HSE06 run on strontium metatantalate (SrTa2O6) (P-31m) finished: cell volume per atom = 14.5 Å3/atom; vs measured: SrTa2O6 (Pnma): volume = 13.12 Å³/atom (diffraction)
r2SCAN+U run on Cu2Fe2Na3O8 (Pm) finished: cell volume per atom = 10.9 Å3/atom
PBE run on CaHfF6 (Fm-3m) finished: cell volume per atom = 19.8 Å3/atom
PBE run on tellurium (Te) (P6/mmm) finished: cell volume per atom = 31.1 Å3/atom; vs measured: Te (P3221): volume = 33.77 Å³/atom (diffraction)